formula & symmetry & method & remark & top optical phonon [cm-1] & measured \\
\hline
Zn₂SnO₄ & Cmmm & r2SCAN & without LO-TO splitting & 660 & Zn2SnO4 (inverse spinel, Fd-3m): highest zone-centre phonon 667 cm⁻¹ (ceramic, 300 K, Raman spectroscopy) \\